CuBaTe2 [I-4m2, tetragonal]; r²SCAN; average volume per atom: 30 Å^3/atom
Ti3ZrGe2 [I4mm, tetragonal]; PET-MAD-S 1.6 (machine-learned potential); average volume per atom: 17 Å^3/atom
BaAl3Si [I4mm]; TM; average volume per atom: 22 Å^3/atom
PtCuCaSi2 [I-4m2, tetragonal], -1.2% biaxial strain in the (001) plane; rVV10; average volume per atom: 17 Å^3/atom
β-Si3N4, +1% biaxial strain in the (0001) plane; GFN1-xTB (tight binding); average volume per atom: 11 Å^3/atom [experimental value: unstrained Si3N4 (P63/m): volume = 10.42 Å³/atom (diffraction)]
Sc2SSe2 [Immm], at 3 GPa; GGA-PBEsol; average volume per atom: 21 Å^3/atom
Ir4Cu3 [R3], at 5 GPa; HSE; average volume per atom: 13 Å^3/atom
CoTiSi [P-62m, hexagonal]; AM05; average volume per atom: 13 Å^3/atom
HfV2C2 [Immm]; GGA-PBEsol (remark: doubtful: it relaxed to a cell whose proportions differ from the given one's by over 8%); average volume per atom: 12 Å^3/atom
Al4InAsSb4 [R3m, rhombohedral]; SOGGA; average volume per atom: 29 Å^3/atom
NbP4 [C2/c]; HSE; average volume per atom: 17 Å^3/atom
Mg4S2SeTe [Cm, monoclinic]; MACE-MPA-0 (machine-learned potential); average volume per atom: 27 Å^3/atom
Ru3W [Pm-3m, cubic]; AM05; average volume per atom: 14 Å^3/atom
InS [Pnnm], -3% biaxial strain in the (010) plane; LDA (remark: doubtful: it relaxed to a cell whose proportions differ from the given one's by over 8%); average volume per atom: 21 Å^3/atom [experimental value: unstrained InS (Pnnm): volume = 23.29 Å³/atom (diffraction)]
HfAgRbF6 [P312, trigonal]; PET-MAD-S 1.6 (machine-learned potential); average volume per atom: 20 Å^3/atom
Li5Na3S4 [Pm, monoclinic]; HSE; average volume per atom: 18 Å^3/atom
Li2BaS2 [I4/mmm]; MACE-MPA-0 (machine-learned potential); average volume per atom: 21 Å^3/atom
AlCuPdIr [F-43m, cubic]; N12; average volume per atom: 13 Å^3/atom
ZnAgCuGeS4 [I-4, tetragonal]; HSE; average volume per atom: 20 Å^3/atom
VNa2KO4 [I-42m, tetragonal], at 7.5 GPa; LDA+U; average volume per atom: 13 Å^3/atom
CuGdO2 [P63/mmc, hexagonal], -2% biaxial strain in the (0001) plane; HSE; average volume per atom: 16 Å^3/atom
B2 RuV [Pm-3m, cubic]; OFR2; average volume per atom: 13 Å^3/atom [experimental value: volume = 13.50 Å³/atom (diffraction)]
MgSrO2 [P4/mmm, tetragonal]; MACE-MPA-0 (machine-learned potential); average volume per atom: 14 Å^3/atom
AlGaZn2Sc [Imm2, orthorhombic]; HSE; average volume per atom: 17 Å^3/atom
HfY2C3 [I4/mmm, tetragonal]; GGA-PBEsol; average volume per atom: 14 Å^3/atom
AgAl4ScSe8 [R3m, rhombohedral]; PET-MAD-S 1.6 (machine-learned potential); average volume per atom: 23 Å^3/atom
Cu2AuAgSr2Si4 [C222, orthorhombic]; MACE-MPA-0 (machine-learned potential); average volume per atom: 19 Å^3/atom
ZnCdGe2Sb4 [I-4, tetragonal]; SevenNet-l3i5 (machine-learned potential); average volume per atom: 31 Å^3/atom
AuLi2As [P63/mmc, hexagonal]; HSEsol; average volume per atom: 16 Å^3/atom
SnCaS2 [P4/mmm, tetragonal]; HSE; average volume per atom: 24 Å^3/atom
In2Te3 [P21/m, monoclinic]; vdW-DF; average volume per atom: 39 Å^3/atom [experimental value: In2Te3 (F-43m): volume = 35.18 Å³/atom (diffraction)]
Sn2CuAu2Co [Immm, orthorhombic], +0.75% uniaxial strain along [100]; HSE (remark: not the ground state; doubtful); average volume per atom: 18 Å^3/atom